First-principles data

At the mBJ level, carbon incorporated on the nitrogen sublattice (site 2 of 6) in monoclinic GaAl5N6 (Cm, No. 8) (1 in 18) shows a net magnetic moment of the simulation cell (spin only) of 1 Bohr magnetons and a largest on-site spin moment of 0.345 Bohr magnetons.
According to GGA-PBEsol, nitrogen incorporated on the oxygen sublattice (site 2 of 4) in monoclinic hafnium zirconate (P21, No. 4) (12.5% N) (remark: doubtful) has a largest on-site spin moment of 0.493 Bohr magnetons.
At the HSE06@PBE level, an ultrathin sheet of α-germanium(II) sulfide (2 layers) shows a calculated energy band gap of 2.01 eV. Experimentally, GeS (Pnma) has a band gap of 1.6 eV (nanostructure, 60 layers, absorption edge).
According to GGA-PBE, magnesium incorporated on the titanium sublattice (site 5 of 5) in orthorhombic TaTi7Si8 (Pmmm, No. 47) (1 in 14) (remark: doubtful: it includes the strain energy of another functional's geometry) has a substitution energy of 1.73 eV.
At the GGA-PBE level, hexagonal AuZn (P63/mmc, No. 194) shows a unit cell dimension a of 4.033 Å, a unit-cell parameter c of 5.454 Å, a D_calc of 11.34 g/cm^3, an average nearest-neighbor distance of 2.698 Å and a shortest interatomic distance d_min of 2.698 Å.
At the GGA-PBEsol level, the (001) surface of Au4Ag (C2/m) (6.1 Å film) shows an average DOS within approximately ±0.2 eV of the Fermi level of 0.327 states/eV per atom.
According to GGA-PBEsol, the (110) surface of YScN2 (P4/mmm) (21.3 Å film) has an electron work function of 3.28 eV.
According to rSCAN, a (100)-oriented surface of tetragonal BSbO4 (I-4, No. 82) (9.6 Å film) (remark: doubtful: it includes the strain energy of another functional's geometry) has a surface formation energy of 1.27 J m⁻².
According to r²SCAN, a (100)-oriented surface of tetragonal Bi2NbVO8 (I-4m2, No. 119) (7.4 Å film) has a surface formation energy of 0.37 J m⁻².
At the WC level, a (010)-oriented surface of orthorhombic diplatinum silicide (Pnma, No. 62) (3.6 Å film) shows a surface formation energy of 1.85 J m⁻².
At the GGA-PBEsol level, vanadium incorporated on the hafnium sublattice (next to 5 S and 1 Se) in a sheet of Hf3S4Se2 (1 in 9) shows a unit cell dimension a of 3.575 Å, a unit-cell parameter b of 18.72 Å, a thickness between the outermost atoms of 3.274 Å, an average distance from the dopant site to its 6 nearest neighbors of 2.438 Å and a relative variation of the area per atom of -2.724 %.
According to GGA-PBE, orthorhombic Pb6CdHgSe2Te6 (Imm2, No. 44) (remark: doubtful: the gap is so narrow that the bands may be crossed or inverted) has a calculated energy band gap of 0.10 eV.
At the GFN1-xTB (tight binding) level, monoclinic Al5Ga3P7Sb (Cm, No. 8) shows a mixing energy relative to Ga8P7Sb and Al8P7Sb in the Cm structure of -40.52 meV per atom.
At the MACE-MPA-0 (machine-learned potential) level, monoclinic Al2InGa3As6 (Cm, No. 8) shows an average volume per atom of 24.5 Å3/atom.
According to r²SCAN, orthorhombic LaCoNi4 (Cmmm, No. 65) has a calculated energy band gap of 0.00 eV.
At the WC level, fcc nickel shows an average volume per atom of 10.5 Å3/atom. In experiments on it, the volume is 10.94 Å³/atom (293 K, diffraction).
According to GGA-PBE, the (001) surface of NbW2 (I4/mmm) (19.4 Å film) has an electron work function of 4.11 eV.
At the PBE+D3(BJ) level, a (11-20)-oriented surface of trigonal In2BPSb2 (P3m1, No. 156) (6.3 Å film) shows an average DOS within approximately ±0.2 eV of the Fermi level of 0.252 states/eV per atom.
According to DFT-LDA, an ultrathin sheet of orthorhombic germanium(II) selenide (2 layers) has an E_vac − E_VBM of 4.80 eV. When GeSe (orthorhombic (GeS-type, Pnma)) is measured, the ionisation energy is 5.47 eV (photoemission).
At the GGA-PBEsol level, a neutral calcium-on-lithium antisite defect in orthorhombic LiCaN (Pnma, No. 62) (24-atom cell, from the pure elements) shows a formation energy E_f of 1.76 eV.
At the RPBE level, trigonal cesium scandium double molybdate (P-3m1, No. 164) shows an E_form of -2.43 eV per atom.
According to GGA-PBEsol, the (010) surface of α-HGaO2 (Pnma) (7.4 Å film) has an E_vac − E_VBM of 6.70 eV.
At the r²SCAN+D3(BJ) level, perovskite potassium trifluoromagnesate (Pm-3m, No. 221) shows an average high-frequency dielectric constant of 2.033, a static refractive index n(0) averaged over directions of 1.426 and a double refraction (n_e − n_o) of 0.000. In experiments on it, the electronic permittivity is 1.85 (single crystal, infrared reflectivity at room temperature) and the refractive index is 1.404 (powder, at 589 nm, grain immersion).
According to SCAN, rhombohedral SnSiGe2 (R3m, No. 160) has a calculated gap between the highest occupied and lowest unoccupied levels of 0.000 eV.
At the GGA-PBE level, a (001)-oriented surface of tetragonal tungsten silicide (7.8 Å film) (remark: doubtful: it includes the strain energy of another functional's geometry) shows a surface formation energy of 2.48 J m⁻².
At the PBEsol+U level, cubic Rb2MnHgF6 (Fm-3m, No. 225) (remark: doubtful) shows an average volume per atom of 16.7 Å3/atom.
At the DFT-LDA level, a (110) film of PbSnTe2 (about 10 Å thick ({100} on the underlying cubic axes), with Cd for the outermost Sn) (remark: doubtful) shows an electron work function of 4.96 eV.
According to HSE06@PBE, a (001)-oriented surface of monoclinic yttrium orthoniobate (P2/c, No. 13) (10.6 Å film) has a calculated min. direct gap of 5.521 eV. When bulk YNbO4 (C2/c) is measured, the band gap is 4.4 eV (transmittance).
At the PBE+D3(BJ) level, an ultrathin sheet of rhombohedral BiSbSTe2 (R3m, No. 160) (3 layers) shows an average nearest-neighbor distance of 2.932 Å, a thickness between the outermost atoms of 26.53 Å and an average spacing between adjacent layers of 9.671 Å.
According to GGA-PBEsol, orthorhombic Bi2SnGeO7 (Imma, No. 74) has a calculated energy band gap of 2.47 eV.
According to rSCAN, the (110) surface of C (Fd-3m) (8.8 Å film, hydrogen-capped) has an electron affinity (EA) of 0.73 eV.
At the optB88-vdW level, a neutral lanthanum-site vacancy in cubic Li2LaAl (Fm-3m, No. 225) (32-atom cell) shows an average DOS within approximately ±0.4 eV of the Fermi level of 0.558 states/eV per atom.